First-principles data

trigonal AgAl5 in P-3m1, no. 164 was studied in PBEsol, where its density ρ equals 4.142 g cm⁻³, its mean NN distance equals 2.808 angstrom, its a equals 2.867 angstrom, its length of lattice vector c equals 13.67 angstrom and its mean distance between the silver site and the 12 closest atoms equals 2.827 angstrom.
Within PBEsol, ZrTi6Sn4 in R-3m is found to have a calculated E_gap of 0.00 eV.
Within PBEsol+DMFT, α-NiMoO4 (+2.4% biaxial strain in the (100) plane, other dimensions held) is found to have a highest long-lived on-site d-electron moment in the paramagnetic (PM) phase of 1.866 Bohr magnetons and a largest instantaneous d-electron local moment of 1.909 Bohr magnetons.
Within r2SCAN+D3(BJ), C2H8ClNOGe in P-1 is found to have a calculated E_gap of 4.42 eV.
Experiment gives unstrained BiNbO4 (P-1) a volume of 13.55 Å³/atom (diffraction). Within r²SCAN, orthorhombic BiNbO4 in Cmc21, no. 36 (+2% uniaxial strain along [010]) is found to have a volume per atom of 14.1 Å³/atom.
hexagonal Cu3Al in P63/mmc, no. 194 (-1.5% biaxial strain in the (10-10) plane) was studied in PBEsol, where its calculated E_gap equals 0.00 eV.
trigonal AgScSe2 in P3m1, no. 156 was studied in r²SCAN, where its conduction-band effective mass equals 0.89 m_e.
tetragonal Ti5Rh3 in P4/mmm, no. 123 was studied in SCAN, where its electronic density of states near the Fermi level (within about 0.2 eV) equals 0.681 states/eV per atom.